## rosiaite (lead metaantimonate), start: r²SCAN
GW (G0W0 from r²SCAN) results
computed VBM–CBM gap: 3.99 eV
measured: optical gap 3.54 eV (taking the edge as indirect, at an unstated temperature, by diffuse reflectance, on a powder)

## α-disodium molybdate
HSE06 results
computed VBM–CBM gap: 5.99 eV
measured: optical gap 4.57 eV (absorption edge from [F(R)hv]^2 plot, UV-Vis diffuse reflectance)

## K2TiWO6 (Fm-3m)
HSE06 results
computed VBM–CBM gap: 2.58 eV

## CsSbO3 (P21/m)
r2SCAN results
computed VBM–CBM gap: 3.17 eV

## Li2BeSbH (P3m1)
HSE06 results
computed VBM–CBM gap: 1.24 eV

## CuNbO3 (R3c)
r2SCAN results
computed VBM–CBM gap: 0.77 eV
measured: CuNbO3 (C2/m): band gap 1.89 eV (powder, diffuse reflectance)

## Rb4ZnSb2 (R-3m)
r²SCAN+rVV10 results
computed VBM–CBM gap: 1.16 eV

## Sr4MgRe2O12 (R-3m)
r2SCAN results
computed VBM–CBM gap: 2.25 eV

## indium(II) telluride (InTe) (P63/mmc), start: r²SCAN
GW (G0W0 from r²SCAN) results
computed VBM–CBM gap: 1.15 eV
measured: InTe (P63/mmc): band gap 2.1 eV (film, 1 layer, scanning tunnelling spectroscopy)

## BaNbO2N (Pmc21)
HSE06 results
computed VBM–CBM gap: 2.59 eV
measured: BaNbO2N (Pm-3m): optical gap 1.82 eV (powder, 298 K, absorption onset, UV-Vis reflectance)

## In3AsSe3 (Pmm2)
r²SCANh results
computed VBM–CBM gap: 1.08 eV

## TcRh3 (P63/mmc)
PBEsol results
computed VBM–CBM gap: 0.00 eV

## BiSbS2I2 (Pmn21)
r²SCAN+rVV10 results
computed VBM–CBM gap: 1.87 eV

## BAsH4 (Amm2)
HSE06 results
computed VBM–CBM gap: 5.27 eV

## Rb2PtAs2 (Cmcm)
HSE06 results
computed VBM–CBM gap: 1.19 eV

## strontium closo-dodecaborate (SrB12H12) (P31c)
HSE06 results
computed VBM–CBM gap: 7.11 eV